Calculated properties

[DFT-r2SCAN] TlEuS2 (R-3m): volume = 27.1 Å³/atom
[DFT-PBE] TiS2 (P21/m): volume = 19.2 Å³/atom [experiment: TiS2 (C2/m): volume = 39.12 Å³/atom (diffraction)]
[DFT-r2SCAN] CaMo2N2 (R-3m): volume = 12.4 Å³/atom
[DFT-r2SCAN] LaPO4 (P6_422): volume = 16.3 Å³/atom [experiment: LaPO4 (P21/c): volume = 12.66 Å³/atom (diffraction)]